DFT results

Compound	Symmetry	Case	Functional	Result	expt.
monoclinic Au2Sb2Sr	P2_1/m	-	anisotropic Eliashberg theory in r2SCAN	r2SCAN superconducting critical temperature from the anisotropic Eliashberg equations 1.2 K	-
low-temperature phase manganese bismuthide	P6_3/mmc	-	DFT-r2SCAN	largest site-resolved magnetic moment 4.13 Bohr magnetons; saturation magnetic polarisation J_s 0.95 T; magnitude of the spin polarization at the Fermi level 24 %; energetic preference for ferromagnetism over the lowest-lying alternative ordering 98 meV per magnetic atom	ordered moment 3.8 μB (NiAs type, powder, for Mn, 293 K, magnetic form factor extrapolated to zero scattering vector, neutron diffraction), saturation magnetisation 0.855 T (extrapolated to 0 K)
cubic AuInMg	F-43m	-	G0W0 from r2SCAN	inelastic lifetime τ of 2 eV electrons in the G0W0 approximation 5.3 fs; G0W0 electron inelastic mean free path at 2 eV 5.8 nm; G0W0 electron inelastic mean free path at 5 eV 3.15 nm; G0W0 hole lifetime at 2 eV 4.4 fs; inelastic mean free path (IMFP) of 2 eV holes from G₀W₀ 3.9 nm	-
trigonal Bi2CaO6	P-31m	-	DD-RSH-CAM with spin-orbit coupling	theoretical energy band gap 3.9 eV	-
BaSr3O4	Pm-3m	-	DFT-r2SCAN	κ_L along a at 300 K (BTE, r2SCAN) 4.01 W/mK; κ_ph(300 K) parallel to b from the Peierls–Boltzmann equation at the r²SCAN level 4.01 W/mK; c-axis phonon thermal conductivity κ_ph at T = 300 K (Boltzmann transport equation, r²SCAN meta-GGA) 4.01 W/mK; phonon mean free path at which the normalized cumulative κ_L reaches 0.5 (BTE with r2SCAN, T = 300 K) 22.6 nm; directionally averaged lattice thermal conductivity κ_l at 300 K for a monoisotopic composition (Peierls–Boltzmann equation, r2SCAN) 4.01 W/mK; 4ph scattering rate Γ_4ph normalised by the total rate for heat-carrying modes at 300 K (BTE with r2SCAN force constants) 16.2 %	-
tetragonal Hf2Sb3Zn	P-4m2	-	DFT-r2SCAN	net magnetization 0.0 Bohr magnetons per atom	-
orthorhombic silver metagermanate (Ag2GeO3)	P2_12_12_1	-	DFT-HSE06	theoretical energy band gap 1.3 eV	Ag2GeO3 (phase not stated): band gap 1.8 eV
orthorhombic As3Pd3Sr2	Immm	-	DFT-r2SCAN	shear modulus G 37 GPa; E 97 GPa	-
orthorhombic silver metasilicate (Ag2SiO3)	Cmc2_1	-	DFT-HSE06	theoretical smallest direct band-gap energy E_g,dir 2.22 eV; theoretical band-gap energy (incl. SOC) 2.02 eV	-
hexagonal Br3InMg	P6_3/mmc	-	r2SCAN+rVV10	E_f -1.3 eV/atom	-
rhombohedral AlCOSc	R-3m	-	DFT-HSE06	V/N 12 Å³/atom	volume 11.55 Å³/atom (293 K, diffraction)
triclinic O4Rb4Sn	P-1	-	DFT-r2SCAN	net magnetization 0.0 Bohr magnetons per atom	-
trigonal CHf6N2	P-31m	(10-10) surface	DFT-r2SCAN	electron work function 3.2 eV	-
orthorhombic Ho2S2Se	Immm	-	DFT-HSE06	density ρ 5.78 g/cm³; formation energy with respect to competing phases 0 meV per atom	-
tetragonal AsCuGeHf	P4/nmm	-	DFT-r2SCAN	E_f -0.6 eV/atom	-
MgCdSn2As4	I-4	-	r2SCAN+rVV10	r2SCAN-BTE phonon thermal conductivity at 300 K, maximised over all directions 7.99 W/mK	-